Benchmark for CeRhIn (P-62m)

Lattice constant a
- calculated, r²SCAN: 7.576 Å
- lab: 7.547 Å (Fe2P type)
- lab: 7.552 Å

Lattice constant c
- calculated, r²SCAN: 3.941 Å
- lab: 4.055 Å
- lab: 4.05 Å (Fe2P type)